With DFT-PBEsol, we obtain for monoclinic Au2HgSiSSe3 (Cm) (remark: doubtful: it relaxed to a cell whose proportions differ from the given one's by over 8%) a V/N of 23.6 Å³ per atom.
With r²SCAN+SOC, we obtain for trigonal tungsten molybdenum nitride (WMo5N3) (P3m1) (under biaxial strain of +3% in the (0001) plane) a V/N of 12.4 Å³ per atom.
With PET-MAD-S 1.6 (machine-learned potential), we obtain for orthorhombic niobium nickel germanide (NbNiGe) (Pnma) (under biaxial strain of -1% in the (001) plane) a V/N of 14.0 Å³ per atom.
With DFT (r2SCAN), we obtain for trigonal magnesium hafnium nitride (MgHfN2) (P3m1) (under biaxial strain of -1% in the (11-20) plane) a V/N of 12.2 Å³ per atom.
Calculations on orthorhombic AgSbSe (Pnma) (under uniaxial strain of -1.6% in the [001] direction) with hybrid DFT (HSE06) yield a V/N of 29.7 Å³ per atom.
With PET-OMat-S (machine-learned potential), we obtain for 4H-ZnS (initially P63mc) a V/N of 20.2 Å³ per atom. In the lab, ZnS (P63mc) shows a volume of 19.81 Å³/atom (4-layer polytype, diffraction).
Calculations on C14H18Ag2Cl4N2 (C2/m) (-3% biaxial strain in the (001) plane) with HSE06+D3 yield a V/N of 11.0 Å³ per atom.
With PET-OMat-S (machine-learned potential), we obtain for rhombohedral Cd6ZnS2Se5 (R3m) (under biaxial strain of -2.4% in the (0001) plane) a V/N of 27.1 Å³ per atom.
With CHGNet 0.3.0 (machine-learned potential), we obtain for tetragonal Lu-Ir-Co compound Lu2IrCo (P4/mmm) (at a pressure of 5 GPa) a V/N of 17.4 Å³ per atom.
With DFT (r2SCAN), we obtain for monoclinic Mn-Fe-Pt compound MnFe4Pt3 (Pm) (under biaxial strain of +1% in the (001) plane) a V/N of 13.9 Å³ per atom.
With DFT-PBEsol, we obtain for Co7Pd (Imm2) a V/N of 11.0 Å³ per atom.
With DFT-PBEsol, we obtain for trigonal Pb3SSe2 (P-3m1) (under biaxial strain of -0.75% in the (0001) plane) a V/N of 27.2 Å³ per atom.
Calculations on HfNb2Si3Ge3 (C2) with SevenNet-l3i5 (machine-learned potential) yield a V/N of 16.0 Å³ per atom.
Calculations on rhombohedral silver sulfide (Ag2S3) (R-3m) with rVV10 yield a V/N of 18.8 Å³ per atom.
With vdW-DF-cx, we obtain for thortveitite-type Y2Si2O7 (at a pressure of 3 GPa) a V/N of 12.7 Å³ per atom. As measured, Y2Si2O7 (C2/m) at ambient pressure has a volume of 12.92 Å³/atom (280 K, diffraction).
Calculations on NbW2Pt2Al4 (C222) (at 4 GPa) with r²SCAN+SOC yield a V/N of 15.2 Å³ per atom.
With r²SCAN+D3(BJ), we obtain for orthorhombic CH4N2Se (P2_12_12) a V/N of 11.7 Å³ per atom.
Calculations on triclinic C12H10N2Te2 (P1) with r²SCAN+D3(BJ)-ATM+SOC (remark: doubtful: the cell isn't fully relaxed) yield a V/N of 11.9 Å³ per atom.
With r²SCAN+D3(BJ), we obtain for monoclinic C20H12F2N4O4 (Cc) a V/N of 9.6 Å³ per atom.
Calculations on orthorhombic ruthenium cobalt silicide (RuCo3Si8) (Cmmm) with GFN1-xTB (tight binding) yield a V/N of 14.4 Å³ per atom.
With DFT-PBEsol, we obtain for NpRu2 (Fd-3m) a V/N of 16.6 Å³ per atom. Measurements on it find a volume of 17.20 Å³/atom (diffraction).
Calculations on WNb2Pt (Amm2) with BEEF-vdW yield a V/N of 17.0 Å³ per atom.
With DFT-PBEsol, we obtain for monoclinic molybdenum oxide (MoO2) (C2/m) a V/N of 12.0 Å³ per atom. In experiments on MoO2 (P21/c), the volume is 10.96 Å³/atom (diffraction).
Calculations on monoclinic scandium zirconium sulfide (Sc4ZrS) (C2/c) (at a pressure of 2 GPa) with DFT (r2SCAN) yield a V/N of 22.5 Å³ per atom.
With DFT (r2SCAN), we obtain for trigonal lead tin selenide (Pb5SnSe6) (P-3m1) a V/N of 29.1 Å³ per atom.
Calculations on tetragonal nickel tin nitride (NiSnN2) (I-42d) with vdW-DF-C09 yield a V/N of 12.9 Å³ per atom.
With DFT (r2SCAN), we obtain for rhombohedral Co-Ag-Cu compound Co2Ag2Cu3 (R3m) (at a pressure of 9 GPa) a V/N of 12.5 Å³ per atom.
Calculations on monoclinic strontium lanthanum niobium oxide (Sr2LaNbO6) (C2/m) with SevenNet-l3i5+D3(BJ) (machine-learned potential) yield a V/N of 15.3 Å³ per atom.
Calculations on tetragonal hafnium germanide (Hf2Ge) (I4/mcm) (under uniaxial strain of +1.5% in the [110] direction) with DFT (r2SCAN) yield a V/N of 19.3 Å³ per atom.
With PET-OMat-S (machine-learned potential), we obtain for rhombohedral Zn2SbNi3O8 (R-3m) (remark: not the ground state) a V/N of 11.1 Å³ per atom.
Calculations on orthorhombic Ta-Mo-Ir-Co compound TaMoIr2Co4 (Cmmm) with DFT-PBEsol yield a V/N of 12.4 Å³ per atom.
With hybrid DFT (HSE06), we obtain for ScNi4Zn (F-43m) (-0.75% biaxial strain in the (001) plane) a V/N of 12.5 Å³ per atom.